Calculations on fct FePt with DFT-PBEsol yield a density of states within about 0.2 eV of the Fermi energy of 0.642 states/eV per atom, an average Fermi velocity of 5.172 10⁵ m/s, a spin polarisation near the Fermi level of -35.56 % and a maximum local spin moment of 2.841 Bohr magnetons. In experiments on it, the ordered moment is 2.8 μB (for Fe, by neutron diffraction, on a bulk sample).
With DFT-PBE, we obtain for Nb2Ru3Ag (No. 166) a density of states within about 0.2 eV of the Fermi energy of 1.635 states/eV per atom.
Calculations on TiSSe (No. 164) (+1% uniaxial strain along [1-100]) with GFN1-xTB (tight binding) (remark: doubtful: it relaxed to a cell whose proportions differ from the given one's by over 8%) yield a density of states within about 0.2 eV of the Fermi energy of 0.616 states/eV per atom, an elastic strain energy of 0.688 meV/atom and a tension-positive uniaxial stress of 0.851 GPa.
With SCAN, we obtain for WAg (No. 65) a density of states within about 0.2 eV of the Fermi energy of 0.626 states/eV per atom and an average Fermi velocity of 6.112 10⁵ m/s.
Calculations on ordered Hf0.25Zr0.75Si (No. 47) with DFT-PBE yield a density of states within about 0.2 eV of the Fermi energy of 0.458 states/eV per atom.
With DFT-PBEsol, we obtain for Zn3P2 (No. 224) a density of states within about 0.2 eV of the Fermi energy of 0.135 states/eV per atom.
With DFT-PBE, we obtain for TiNbN2 (No. 123) a density of states within about 0.2 eV of the Fermi energy of 0.466 states/eV per atom and an average Fermi velocity of 7.849 10⁵ m/s.
With TPSS, we obtain for half-Heusler NiMnSb (No. 216) (-1.2% uniaxial strain along [001]) a density of states within about 0.2 eV of the Fermi energy of 0.236 states/eV per atom, an average Fermi velocity of 8.369 10⁵ m/s, a spin polarisation near the Fermi level of 94.65 % and a maximum local spin moment of 3.685 Bohr magnetons. When unstrained NiMnSb (F-43m) is measured, the ordered moment is 3.85 μB (for Mn, XMCD sum rules).
Calculations on ordered CdSe0.5Te0.5 (No. 166) with PW91 yield a density of states within about 0.2 eV of the Fermi energy of 0.316 states/eV per atom and an average Fermi velocity of 4.467 10⁵ m/s.
Calculations on CsCl-type MgPd with DFT-PBE yield a density of states within about 0.2 eV of the Fermi energy of 0.442 states/eV per atom.
With PW91, we obtain for B1 YSb a density of states within about 0.2 eV of the Fermi energy of 0.141 states/eV per atom.
Calculations on MoGeSi (No. 107) (+2% biaxial strain in the (001) plane) with DFT-r2SCAN (remark: doubtful) yield a density of states within about 0.2 eV of the Fermi energy of 0.080 states/eV per atom.